Computed values

With PET-OMAD-S (machine-learned potential), we obtain for AgGaSe2 (space group P-4m2) an average volume per atom of 24.3 Å3/atom. Experimentally, AgGaSe2 (I-42d) has a volume of 24.42 Å³/atom (diffraction).
With DFT-LDA, we obtain for trigonal InAl3P3Bi (space group P3m1, #156) (at 1.5 GPa) an average volume per atom of 23.1 Å3/atom.
With MS1, we obtain for Heusler LiPd2Si an average volume per atom of 12.6 Å3/atom.
Calculations on C2HgN2S2 (space group C2/m) (at 1 GPa) with r²SCAN+D3(BJ) yield an average volume per atom of 18.4 Å3/atom. As measured, C2HgN2S2 (C2/m) at ambient pressure has a volume of 20.12 Å³/atom (diffraction).
With HISS, we obtain for tetragonal Na2HgSiS4 (space group I-42m, #121) (ε_[110] = -3%, uniaxial) an average volume per atom of 23.6 Å3/atom.
With HSE06 hybrid DFT, we obtain for monoclinic NaLa2CsTe4 (space group P2/m, #10) an average volume per atom of 40.4 Å3/atom.
Calculations on Ta2NbV3 (space group R-3m) with PET-OMAD-S (machine-learned potential) yield an average volume per atom of 15.4 Å3/atom.
Calculations on monoclinic PbHgSeTe (space group Cm, #8) with DFT (PBEsol) yield an average volume per atom of 31.9 Å3/atom.
Calculations on tetragonal ordered Li0.25Na0.75I (space group I-42m, #121) with r2SCAN meta-GGA yield an average volume per atom of 41.3 Å3/atom.
Calculations on tetragonal Sc3Au2Zn (space group P4/mmm, #123) with DFT (PBEsol) yield an average volume per atom of 18.6 Å3/atom.
Calculations on trigonal ZnTe (space group P3m1, #156) with Stillinger-Weber (force field) yield an average volume per atom of 28.4 Å3/atom. Experiment gives ZnTe (F-43m) a volume of 28.22 Å³/atom (diffraction).
Calculations on rhombohedral In3GaS3Se3 (space group R3, #146) ((0001)-plane biaxial strain: -3%) with SOGGA yield an average volume per atom of 21.7 Å3/atom.
Calculations on hexagonal GdCuO2 (space group P6_3/mmc, #194) (at 3 GPa) with rigid-ion Morse (force field) (remark: doubtful: it relaxed to a cell whose proportions differ from the given one's by over 8%) yield an average volume per atom of 15.3 Å3/atom.
With vdW-DF2, we obtain for rhombohedral ordered Cd0.5Zn0.5Se (space group R3m, #160) ((0001)-plane biaxial strain: +2%) an average volume per atom of 28.9 Å3/atom.
Calculations on tetragonal Ag2HgGeS4 (space group I-42m, #121) ((001)-plane biaxial strain: -3%) with PET-OMAD-S (machine-learned potential) yield an average volume per atom of 22.0 Å3/atom.
With r2SCAN meta-GGA, we obtain for stannite Cu2CdGeSe4 (space group I-42m, #121) (ε_[100] = +1.6%, uniaxial) an average volume per atom of 23.2 Å3/atom.
With AM05, we obtain for WPd2Ag (space group P4/mmm) an average volume per atom of 15.2 Å3/atom.
With r²SCAN+SOC, we obtain for tetragonal K2AgSbO4 (space group I-4, #82) an average volume per atom of 18.2 Å3/atom.
Calculations on rhombohedral Mo2Cr3Fe (space group R-3m, #166) with r2SCAN meta-GGA yield an average volume per atom of 12.6 Å3/atom.
Calculations on tetragonal NiCuIn4 (space group P4/mmm, #123) with DFT (PBEsol) yield an average volume per atom of 19.7 Å3/atom.
With r2SCAN meta-GGA, we obtain for wurtzite CdSe an average volume per atom of 28.9 Å3/atom. In the lab, CdSe (P63mc) shows a volume of 28.05 Å³/atom (diffraction).
With r²SCAN+D3(BJ), we obtain for monoclinic Ta2NbS6 (space group Cm, #8) an average volume per atom of 19.4 Å3/atom.
With DFT (PBEsol), we obtain for AgAl7 (space group P4/mmm) an average volume per atom of 16.3 Å3/atom.
With SCAN, we obtain for MgYSn2 (space group P4/mmm) an average volume per atom of 24.4 Å3/atom.